As measured, Tl2TeO3 (Pban) has a volume of 20.07 Å³/atom (diffraction). With r2SCAN+rVV10, we obtain for thallium tellurite (Tl2TeO3) (space group P-3) a V/N of 20.8 Å^3/atom.

With DFT (r2SCAN), we obtain for Be3 Pd1 (space group Pm-3m) a V/N of 9.9 Å^3/atom.